Calculated properties

formula, symmetry, system, theory, remark, result, experiment
BePb3S2Se2, R3m, -, PBE0, -, computed smallest direct gap 2.889 eV, -
TaRh3B, Pm-3m, -, HSE06, -, density of states N(E) averaged over approximately E_F ± 0.2 eV 0.902 states/eV per atom, -
YAlB2O6, R-3, -, PBEsol, -, V/N 9.7 Å3/atom, -
La5AgS8, I-4, -, MACE-MPA-0 (machine-learned potential), -, V/N 23.7 Å3/atom, -
Cu9In2Ge, P4/mmm, -, r2SCAN, -, mass per unit volume 9.080 g/cm^3; average nearest-neighbor distance ⟨d_NN⟩ 2.617 Å; a 3.770 Å; c lattice constant 11.25 Å; mean bond length between the In site and its 12 nearest neighbours 2.692 Å, -
Cd2ZnS3, Cc, -, PBEsol, -, bulk modulus 67 GPa, -
Fe2Pt3Pd7, C2/m, "[010], [100] shear strain component = +5.4%", vdW-DF-cx, -, total magnetic moment per atom 0.74 Bohr magnetons per atom, -
InAl5As4P2, P3m1, at p = 6 GPa, TM, -, computed electronic band gap 1.46 eV, -
Cd5Zn2STe6, Cm, -, PBEsol, -, CBM effective mass 0.06 m0, -
15R-zinc sulphide, -, "[1-100], [11-20] shear strain component = +2.25%", WC, -, direction-averaged hole mass m_h (harmonic mean) 0.465 m0; strain energy per atom 0.952 meV per atom; shear stress 0.656 GPa, unstrained ZnS (phase not stated): hole mass 0.59 m_e
CrAu5, C2/m, -, r2SCAN, -, E_f -0.05 eV per atom, -
Mo, Im-3m, -, PBEsol, -, V/N 15.3 Å3/atom, volume 15.57 Å³/atom (diffraction)
Ga2BiSb, P-4m2, "ordered, space group P-4m2, 67% unlike pairs", PBEsol, -, "E_rel (reference: P-4m2 ordering, 17% unlike pairs) 0.404 meV per atom", -
Ba4Mg3Zn, P4/mmm, -, AM05, -, E_f -0.06 eV per atom, -
Fe5Co2Pt, R3m, using the Fe5Co2Ni cell parameters, HSE06, -, density of states N(E) averaged over approximately E_F ± 0.2 eV 0.306 states/eV per atom; DOS spin polarization near E_F -25.55 %; maximum atom-resolved spin moment 3.304 μ_B, -
carbon dioxide phase III, -, -, r²SCAN+D3(BJ), -, V/N 13.6 Å3/atom, "CO2 (Pa-3): volume 14.82 Å³/atom (150 K, diffraction)"
face-centered cubic iridium, -, -, GFN1-xTB (tight binding), -, Voigt–Reuss–Hill shear modulus 108.5 GPa; VRH Young's modulus 277.7 GPa; C11 348.3 GPa; C12 141.7 GPa; C44 112.0 GPa; Poisson's ratio (Voigt–Reuss–Hill average) 0.280, "shear modulus 209 GPa (polycrystal, 298 K), Young's modulus 510 GPa, C11 599.47 GPa (single crystal, 298 K), C12 252 GPa (0 K), C44 263 GPa (fcc), Poisson's ratio 0.26 (fcc, 293 K)"
Lu3CuSiSe7, P6_3, using the La3CuSiSe7 cell parameters, HSE06, -, computed smallest direct gap 2.775 eV, -
TlAlPAs, Cm, -, M06, -, computed electronic band gap 1.50 eV, -
Cr3MnSe8, R-3m, "-4.5% biaxial strain in the (0001) plane, other dimensions held", HSE06, -, computed electronic band gap 0.00 eV, -
cesium bismuth telluride (CsBi4Te6), C2/m, -1% (100) biaxial strain, PBEsol, -, V/N 35.5 Å3/atom, "unstrained CsBi4Te6 (C2/m): volume 36.49 Å³/atom (293 K, diffraction)"
TlBiF6, R-3, -, PBEsol, -, E_f -1.91 eV per atom, -
NaBaHgBi, F-43m, -, PBEsol, -, CBM effective mass 0.15 m0, -
AlNi2Cu5, C2/m, -, PET-OMat-S (machine-learned potential), -, V/N 11.7 Å3/atom, -
A-type Y2O3, P-3m1, -, mBJ, -, CBM effective mass 0.90 m0, -
CaNiSi2, P6_3/mmc, -, HISS, -, polycrystalline transverse sound velocity 3.652 km s⁻¹; Debye temperature from elastic wave velocities 468.0 K, -
PbZnSSe, R3m, at 1 GPa, optPBE-vdW, -, computed smallest direct gap 1.089 eV, -
niobium subcarbide (Nb2C), P-3m1, "[1-100], [11-20] shear strain component = +1.2%", rev-vdW-DF2, -, density of states N(E) averaged over approximately E_F ± 0.2 eV 0.458 states/eV per atom; average electron speed at the Fermi level 2.943 10⁵ m/s; strain energy per atom 0.824 meV per atom; shear stress 1.579 GPa, -
AuCuZn2, Pmmn, -0.8% (001) biaxial strain, HSE06, -, density of states N(E) averaged over approximately E_F ± 0.2 eV 0.205 states/eV per atom, -
KAl6, Pm-3m, -, N12, -, bulk modulus 33 GPa, -
Ga2AlN2Sb, P63mc, at 0.5 GPa, HSE06+D3(BJ), doubtful, density of states N(E) averaged over approximately E_F ± 0.4 eV 0.136 states/eV per atom, -
VTaCSe2, P3m1, -, rVV10, -, density of states N(E) averaged over approximately E_F ± 0.2 eV 0.252 states/eV per atom, -